Simulation summary

## inverse spinel CuFe2O4 [Imma]
PBE+U results
magnetic moment: 0.14 μB per atom
observed: CuFe2O4 (spinel): saturation moment per atom = 0.186 μB

## aeschynite-type calcium metatantalate
HSE06 hybrid DFT results
calculated minimum vertical gap between the valence and conduction bands: 5.11 eV

## cubic Laves phase Co2Zr
BLYP results
magnetic moment: 0.10 μB per atom

## magnesium monoxide [Fm-3m, no. 225]
SCAN results
frequency of the q = 0 transverse optical mode: 404 cm⁻¹
observed: zone-centre TO phonon = 400 cm⁻¹ (NaCl type, infrared reflectivity oscillator fit)

## Cs2AgBiCl6 double perovskite [Fm-3m]
MS2 results
C33: 43.4 GPa
C44: 8.3 GPa
C66: 8.3 GPa
observed: C44 = 8.55 GPa (single crystal, 293 K, Brillouin light scattering)

## Pb2V2O5(SeO3)2 [P-1]
r2SCANh results
volume: 14.1 Å³/atom
observed: volume = 14.04 Å³/atom (293 K, diffraction)

## Sn2BaS5 [Pccn, no. 56], using the r2SCAN-rVV10 relaxed structure
evGW0 results
calculated Eg: 2.89 eV
observed: Sn2BaS5 (orthorhombic): band gap = 2.35 eV (single crystal, approximate value)

## rock-salt cadmium monoxide
PBE+D3 results
volume: 13.2 Å³/atom
observed: volume = 12.95 Å³/atom (diffraction)

## orthorhombic perchlorate of potash
r2SCAN+rVV10 results
formation energy per atom: -0.80 eV per atom
observed: formation enthalpy = -432.75 kJ/mol (298 K)

## InCdCsTe3 [C2/c, no. 15]
HSE06, corrected for spin-orbit coupling results
calculated minimum vertical gap between the valence and conduction bands: 1.76 eV
observed: band gap = 1.78 eV (direct)

## B11 TiAu [P4/nmm]
r2SCAN+D4 results
formation energy per atom: -0.47 eV per atom

## Al4BaSe7 [Pc, no. 7]
HSE06 hybrid DFT results
formation energy per atom: -1.27 eV per atom

## orthorhombic perovskite calcium zirconium trioxide
r2SCAN, at 300 K with vibrations results
volume: 13.0 Å³/atom
observed: volume = 12.87 Å³/atom (diffraction)

## ZnCr2O4 [Fd-3m], on the r2SCAN+U structure
G0W0 from r2SCAN results
calculated minimum vertical gap between the valence and conduction bands: 3.94 eV

## samarium monoaluminate perovskite
HSE06+D3 results
optical permittivity ε_opt: 3.95

## FeSi-type manganese silicide
r2SCAN+rVV10 results
formation energy per atom: -0.37 eV per atom
observed: formation enthalpy = -58.8 kJ/mol (298 K)

## rock-salt CaO [Fm-3m]
DFT (PBEsol) results
lattice parameter a: 4.768 angstrom
observed: a = 4.81 Å (cubic, powder, 298 K, X-ray diffraction)

## alpha-tristrontium phosphate
HSE06+D3 results
calculated Eg: 7.66 eV

## demicheleite-(Cl) (bismuth thiochloride)
r2SCAN0 results
volume: 27.1 Å³/atom
observed: volume = 25.33 Å³/atom (diffraction)

## lanthanum copper oxytelluride [P4/nmm, no. 129]
revTPSS results
volume: 19.8 Å³/atom

## rock-salt nickel monoxide, using the r2SCAN+U-optimized structure
r2SCAN+U with independent particles and HSE06's gap results
optical permittivity ε_opt: 4.78
observed: electronic permittivity = 5.4

## Li2WO6Te [P21/c, no. 14]
BEEF-vdW results
volume: 12.9 Å³/atom
observed: volume = 12.21 Å³/atom (293 K, diffraction)

## FeB-type titanium monosilicide [Pnma, no. 62]
r2SCAN meta-GGA results
volume: 14.8 Å³/atom

## thallous telluride [C2/c, no. 15]
DFT (PBE) results
formation energy per atom: -0.30 eV per atom
observed: formation enthalpy = -92 kJ/mol, or -0.318 eV/atom (298 K)

## rock-salt ytterbium(III) phosphide
HSE06 hybrid DFT results
Yb spin magnetic moment ms: 1.00 μB
observed: ordered moment = 0.79 μB (for Yb)

## LaB6 [Pm-3m]
optB86b-vdW results
lattice parameter a: 4.149 angstrom
observed: a = 4.156 Å (cubic hexaboride)

## half-Heusler SnCoTi
revPBE+D3 results
magnetic moment: 0.27 μB per atom
observed: saturation moment per atom = 0.119 μB (C1_b half-Heusler)

## rock-salt terbium(III) nitride
revPBE+D3 results
K0: 166 GPa
observed: bulk modulus = 176 GPa (high-pressure X-ray powder diffraction to 43 GPa)

## YAB (YAl3(BO3)4) [R32]
r2SCAN+rVV10 results
compressional wave velocity vp: 9.38 km/s
transverse sound velocity vt: 4.93 km/s
T_Debye: 781 K
observed: Debye temperature = 820 K (calorimetric, approximate value, from 1.5-25 K data, specific heat)

## Cs2W3O9(TeO3) [P63]
revTPSS results
K0: 48 GPa

## bismuth tellurium chloride [P63mc, no. 186], using the r2SCAN-rVV10 relaxed structure
G0W0 from PBE results
calculated Eg: 1.94 eV
observed: band gap = 0.7 eV (polar hexagonal layered, optical spectroscopy)

## yttrium trichloride [C2/m, no. 12]
B3LYP results
remark: it relaxed far from the starting structure
calculated Eg: 6.85 eV